Compound	Space group	Case	Theory	Result	expt.
SrAgSb	P63/mmc	-	DFT-r2SCAN	calculated minimum vertical band gap 0.658 eV	-
CsMgAuSe2	P2/c	-	TASK	calculated minimum vertical band gap 3.655 eV	-
InScO3	R3c	-	DFT-PBEsol	calculated minimum vertical band gap 2.848 eV	-
BaZrN2	P4/nmm	at p = 12 GPa	rSCAN	calculated minimum vertical band gap 1.329 eV	BaZrN2 (P4/nmm) at ambient pressure: smallest direct gap 1.99 eV (298 K, diffuse reflectance)
CaMgHgF6	Imm2	-	DFT-HSE06	calculated minimum vertical band gap 5.069 eV	-
LiLa2NbO6	P21/c	+0.5% biaxial strain in the (001) plane	DFT (LDA)	calculated minimum vertical band gap 3.438 eV	-
ZrSi4C5	I-4	on the lattice of TiSi4C5	DFT-HSE06	calculated minimum vertical band gap 2.820 eV	-
BaLaAgS2Se	Cmcm	-	DFT-HSE06	calculated minimum vertical band gap 2.683 eV	-
Ag2Cu2TiSe4	I-42m	-	DFT-PBEsol	calculated minimum vertical band gap 1.348 eV	-
SrBi2O4	C2/m	-	PBE0+SOC	calculated minimum vertical band gap 4.361 eV	-
ScAgO2	P63/mmc	(0001) biaxial strain, ε∥ = +1%, ε⊥ = 0	rVV10	calculated minimum vertical band gap 2.719 eV	-
SnGeS4	I-4	+4.5% biaxial strain in the (100) plane, other dimensions held	sX-LDA	calculated minimum vertical band gap 2.804 eV; elastic strain energy 22.09 meV/atom; average in-plane stress (σxx + σyy)/2 (tensile > 0) 2.571 GPa	-
cubic perovskite CsHgF3	-	-3.6% (111) biaxial strain	DFT (LDA)	calculated minimum vertical band gap 2.972 eV	-
Cs2ZrCl6	P-3m1	-	DFT-HSE06	calculated minimum vertical band gap 5.081 eV	Cs2ZrCl6 (Fm-3m): optical gap 4.77 eV (nanostructure, UV-visible absorption onset)
ZnSe	P42/mnm	-	rSCAN	calculated minimum vertical band gap 1.984 eV	ZnSe (F-43m): band gap 2.7 eV (p-type)
KAcSeTe	R3m	-	DFT-HSE06	calculated minimum vertical band gap 3.163 eV	-